Crystal	Space group	Case	Theory	Volume [Å³/atom]	experiment
Y₂Ge₂O₇	C2/m, No. 12	+1% biaxial strain parallel to (001)	DFT (r2SCAN)	14	unstrained Y2Ge2O7 (P43212): volume 13.01 Å³/atom (295 K, diffraction)
CoCN₂	R3̄m, No. 166	-	hybrid DFT (HSE06)	9	CoCN2 (P63/mmc): volume 10.49 Å³/atom (293 K, diffraction)
rock-salt BaO	-	+2.4% strain applied along the [001] axis	hybrid DFT (HSE06)	21	-
Ta₃Au intermetallic	P4/mmm, No. 123	-	DFT (PBEsol)	17	Ta3Au (Pm-3n): volume 17.78 Å³/atom (diffraction)
zinc tin antimonide (ZnSnSb₂)	I4̄2d, No. 122	-	DFT (PBEsol)	31	-
vanadium tungsten sulfide (VW₂S₄)	C2/m, No. 12	-	r2SCAN+D3(BJ)	16	-
gallium aluminum nitride (Ga₄AlN₅)	I4̄m2, No. 119	-	GFN1-xTB (tight binding)	13	-
magnesium zinc oxide (MgZnO₂)	P4/mmm, No. 123	+0.5% strain applied along the [110] axis	SCAN+rVV10	9	-